Calculated properties

Crystal & Symmetry & Theory & Volume [Å³ per atom] & measured \\
\hline
LiNb$_{2}$O$_{5}$(OH) & Pmn2$_{1}$ & r²SCAN+rVV10 & 10.5 & - \\
Ho3Cu4Ge4 & Immm & r2SCAN & 17.2 & volume = 17.33 Å³/atom (diffraction) \\
Cs$_{2}$PbSn & Cmm2 & r2SCAN & 53.0 & - \\
MgTa3H5 & Cm & r2SCAN & 9.4 & - \\